Simulation summary

titanium tin oxide (Ti2SnO) in P63/mmc, No. 194 / DFT (r2SCAN) / volume per atom: 14.7 Å³/atom
Mn5CoPd3Pt in P4mm / DFT (PBEsol) / volume per atom: 13.8 Å³/atom
gold zinc germanide (Au5Zn4Ge) in P4/mmm, No. 123, at 8 GPa / HISS / volume per atom: 15.3 Å³/atom
In-Co-Au-Sn compound In2CoAu3Sn3 in P3m1, No. 156 / r2SCAN+rVV10 (remark: not the ground state) / volume per atom: 22.5 Å³/atom
BrF2Na in R-3m, No. 166 / PBEsol+D3 / volume per atom: 18.0 Å³/atom
copper bismuth sulfide (CuBiS2) in R-3m, No. 166 / DFT (PBEsol) / volume per atom: 19.1 Å³/atom; vs observed: CuBiS2 (Pnma): volume = 21.81 Å³/atom (diffraction)
Cd6SSe6Sn2Te in Imm2, No. 44 / PET-OMat-S (machine-learned potential) / volume per atom: 25.0 Å³/atom
CrS in P63/mmc / DFT (PBEsol) (remark: not the ground state) / volume per atom: 13.4 Å³/atom; vs observed: volume = 14.81 Å³/atom (diffraction)
21H-SiC in P3m1 / r2SCAN+D3(BJ) / volume per atom: 10.2 Å³/atom; vs observed: SiC (R3m): volume = 10.33 Å³/atom (diffraction)
barium zirconium titanium oxide (Ba4Zr3TiO12) in P4/mmm, No. 123, at 8 GPa / DFT (r2SCAN) / volume per atom: 13.8 Å³/atom
BGaNSb in P3m1, No. 156, at 3 GPa / r2SCAN+rVV10 / volume per atom: 14.8 Å³/atom
L12 Pd3V, (001) biaxial strain, ε = -0.5% / DFT (r2SCAN) / volume per atom: 14.5 Å³/atom; vs observed: unstrained Pd3V (I4/mmm): volume = 14.34 Å³/atom (diffraction)
Cd3Cu2O5 in Immm / SevenNet-l3i5 (machine-learned potential) / volume per atom: 12.2 Å³/atom
rock-salt zinc oxide, uniaxial strain ε = -1.5% along [111] / rigid-ion Morse (force field) / volume per atom: 9.0 Å³/atom; vs observed: unstrained ZnO (P63mc): volume = 11.90 Å³/atom (293 K, diffraction)
Pt-Cu compound Pt3Cu2 in R-3m, No. 166 / MEAM (force field) / volume per atom: 14.1 Å³/atom
Ca-Co-Au compound Ca2CoAu3 in C2/m, No. 12 / DFT (r2SCAN) / volume per atom: 20.2 Å³/atom